Computed values

Compound; Symmetry; Case; Method; Remark; Result; experiment
A15 PtV3; -; 4.5 GPa; SevenNet-l3i5 (machine-learned potential); -; average volume per atom 14 Å³ per atom; PtV3 (Pm-3n) at ambient pressure: volume 13.89 Å³/atom (diffraction)
Pd3Ti3GeSi2; Imm2, no. 44; -; TPSS; -; formation energy -0.6 eV/atom; -
ReW3O12; Cm, no. 8; -; GGA-PBEsol; -; average volume per atom 14 Å³ per atom; -
Sn2VS3Te2Se; Cm, no. 8; fixed TaSn2S3Te2Se cell; r²SCAN+rVV10; -; magnetic moment 0.1 μB/atom; -
YSn2; I41/amd; -; PET-OMat-S (machine-learned potential); -; softest optical mode frequency at q = 0 (negative if unstable) -48.94 cm⁻¹; -
HgLi3Ir8Ge4; I4/mmm, no. 139; -; r²SCAN; -; formation energy -0.1 eV/atom; -
CoNb; R-3m, no. 166; -; HISS; -; theoretical electronic band gap 0.0 eV; -
D022 niobium trialuminide; I4/mmm, no. 139; -; HSEsol; -; average volume per atom 15 Å³ per atom; -
In3TiC3; P6_3/mmc, no. 194; fixed ScIn3C3 cell; GGA-PBEsol; -; magnetic moment 0.1 μB/atom; -
GeSn6C; R3m, no. 160; -; MACE-MPA-0 (machine-learned potential); -; "elastic constant C44 10.31 GPa; Poisson's ratio (Voigt–Reuss–Hill average) 0.392; Vickers hardness (empirical model) 1.670 GPa; longitudinal sound speed in the polycrystalline material 3.330 km s⁻¹; polycrystalline transverse sound velocity 1.405 km s⁻¹; Debye temperature from elastic constants 153.0 K"; -
Hf2ReRh; P4/mmm; -; GGA-PBEsol; -; softest optical mode frequency at q = 0 (negative if unstable) 91.52 cm⁻¹; -
ferrous chloride; P2_1, no. 4; -; HSE; not the ground state; theoretical electronic band gap 3.7 eV; -